With SevenNet-l3i5+D3(BJ) (machine-learned potential), we obtain for the magnesium tin oxide MgSn$_{3}$O$_{4}$ in Cm (remark: doubtful: it relaxed to a cell whose proportions differ from the given one's by over 8%; without LO-TO splitting) a highest optical phonon frequency at Γ of 467 1/cm. Calculations on 1T-TiSe$_{2}$ (-1% equibiaxial strain in (0001)) with vdW-DF-cx (remark: without LO-TO splitting) yield a highest optical phonon frequency at Γ of 304 1/cm. Calculations on cubic TiO$_{2}$ in Fm$\bar{3}$m with DFT-PBEsol (remark: without LO-TO splitting) yield a highest optical phonon frequency at Γ of 577 1/cm. In experiments on TiO2 (rutile, P42/mnm), the highest zone-centre phonon is 826 cm⁻¹ (single crystal, B2g mode). With optB88-vdW, we obtain for ordered Zr$_{0.5}$Ti$_{0.5}$S$_{2}$ in P$\bar{3}$m1 ([0001], [1$\bar{1}$00] shear strain component = +3.6%) (remark: without LO-TO splitting) a highest optical phonon frequency at Γ of 359 1/cm. With PET-MAD-S 1.6 (machine-learned potential), we obtain for ordered Sc$_{0.5}$In$_{0.5}$N in Pmmn (remark: without LO-TO splitting) a highest optical phonon frequency at Γ of 594 1/cm. Calculations on fluorite-type YH$_{2}$ with PET-OMAD-S (machine-learned potential) (remark: without LO-TO splitting) yield a highest optical phonon frequency at Γ of 1081 1/cm. Calculations on GaAlNSb in Pmc21 with MACE-MPA-0 (machine-learned potential) (remark: doubtful: it relaxed to a cell whose proportions differ from the given one's by over 8%; without LO-TO splitting) yield a highest optical phonon frequency at Γ of 592 1/cm. Calculations on ordered In$_{0.25}$Ga$_{0.75}$Se in P3m1 (-1.5% equibiaxial strain in (0001)) with SevenNet-l3i5+D3(BJ) (machine-learned potential) (remark: without LO-TO splitting) yield a highest optical phonon frequency at Γ of 285 1/cm. Calculations on La$_{3}$Se$_{4}$Br in C2/m with SevenNet-l3i5 (machine-learned potential) (remark: without LO-TO splitting) yield a highest optical phonon frequency at Γ of 204 1/cm. Calculations on the hafnium tantalum carbide HfTaC$_{2}$ in P4/mmm with DFT-PBEsol (remark: without LO-TO splitting) yield a highest optical phonon frequency at Γ of 639 1/cm. With PET-OMat-S (machine-learned potential), we obtain for ZrSiC2 in P3m1 (remark: without LO-TO splitting) a highest optical phonon frequency at Γ of 778 1/cm. With PET-OMAD-S (machine-learned potential), we obtain for a free-standing 2D crystal of SnSb$_{2}$S$_{2}$Te$_{2}$ (+1% in-plane biaxial strain) (remark: without LO-TO splitting) a highest optical phonon frequency at Γ of 231 1/cm. With DFT-PBE, we obtain for InBAsSb in R3m (remark: without LO-TO splitting) a highest optical phonon frequency at Γ of 581 1/cm. Calculations on the tantalum arsenide TaAs in I4$_{1}$md (-1.5% equibiaxial strain in (001)) with SevenNet-0+D3(BJ) (machine-learned potential) (remark: without LO-TO splitting) yield a highest optical phonon frequency at Γ of 237 1/cm. Measurements on TaAs (I41md) find a highest zone-centre phonon of 261 cm⁻¹ (at room temperature, by polarised Raman scattering, on a single crystal). With PET-MAD-S 1.6+D3(BJ) (machine-learned potential), we obtain for a sheet of MoTe2 (remark: without LO-TO splitting) a highest optical phonon frequency at Γ of 290 1/cm. With SevenNet-0 (machine-learned potential), we obtain for blue gold (In$_{2}$Au) (remark: without LO-TO splitting) a highest optical phonon frequency at Γ of 87 1/cm. Calculations on the copper selenide CuSe in P4$_{2}$/mmc with PET-OMAD-S (machine-learned potential) (remark: without LO-TO splitting) yield a highest optical phonon frequency at Γ of 244 1/cm. Experimentally, CuSe (hexagonal CuSe, P63/mmc) has a highest zone-centre phonon of 262 cm⁻¹ (powder, micro-Raman spectroscopy). With WC, we obtain for α-AlH$_{3}$ (pressurized to 3 GPa) (remark: without LO-TO splitting) a highest optical phonon frequency at Γ of 1895 1/cm. Calculations on AgCu5Al2 in Amm2 with SevenNet-l3i5 (machine-learned potential) (remark: without LO-TO splitting) yield a highest optical phonon frequency at Γ of 283 1/cm. Calculations on hexagonal ZnS with DFT-PBE (remark: without LO-TO splitting) yield a highest optical phonon frequency at Γ of 323 1/cm. In the lab, ZnS (F-43m) shows a highest zone-centre phonon of 276.9 cm⁻¹ (inelastic neutron scattering at room temperature). Calculations on zinc blende GeC in F$\bar{4}$3m (-0.75% equibiaxial strain in (110)) with DFT-PBEsol (remark: without LO-TO splitting) yield a highest optical phonon frequency at Γ of 674 1/cm. With vdW-DF2, we obtain for bulk Janus 3R-MoSSe (under uniaxial strain of +3% in the [11$\bar{2}$0] direction) (remark: without LO-TO splitting) a highest optical phonon frequency at Γ of 386 1/cm. Experiment gives MoSSe (Janus 2H-type monolayer, P3m1) a highest zone-centre phonon of 444 cm⁻¹ (monolayer, 10 K, Raman). With Stillinger-Weber (force field), we obtain for Zn5Se2Te3 in Cm (remark: without LO-TO splitting) a highest optical phonon frequency at Γ of 315 1/cm. Calculations on ordered Ge$_{0.5}$Si$_{0.5}$O$_{2}$ in C222$_{1}$ (+1% (010) biaxial strain, out-of-plane dimension fixed) with MACE-MPA-0 (machine-learned potential) (remark: without LO-TO splitting) yield a highest optical phonon frequency at Γ of 1067 1/cm. With MACE-MPA-0 (machine-learned potential), we obtain for ordered SrHf$_{0.5}$Ti$_{0.5}$O$_{3}$ in P4/mcc (remark: without LO-TO splitting) a highest optical phonon frequency at Γ of 842 1/cm. Calculations on the calcium lead hafnium oxide CaPbHf$_{2}$O$_{6}$ in P4/mmm with MACE-MPA-0 (machine-learned potential) (remark: without LO-TO splitting) yield a highest optical phonon frequency at Γ of 803 1/cm. With SevenNet-0 (machine-learned potential), we obtain for TaNbN2 in P-6 (remark: without LO-TO splitting) a highest optical phonon frequency at Γ of 596 1/cm. Calculations on MgTi intermetallic in R$\bar{3}$m with PET-OMat-S (machine-learned potential) (remark: without LO-TO splitting) yield a highest optical phonon frequency at Γ of 250 1/cm. With PET-OMat-S (machine-learned potential), we obtain for the tantalum titanium vanadium silicide TaTi$_{2}$VSi$_{4}$ in Pmmm (remark: without LO-TO splitting) a highest optical phonon frequency at Γ of 401 1/cm. With DFT-PBEsol, we obtain for fluorite-type NiSi$_{2}$ (remark: without LO-TO splitting) a highest optical phonon frequency at Γ of 339 1/cm. With DFT (LDA), we obtain for alpha-Zr (-3.6% equibiaxial strain in (0001)) (remark: without LO-TO splitting) a highest optical phonon frequency at Γ of 183 1/cm. Calculations on PtNi$_{3}$Al$_{4}$ intermetallic in R3 with PET-OMat-S (machine-learned potential) (remark: without LO-TO splitting) yield a highest optical phonon frequency at Γ of 382 1/cm.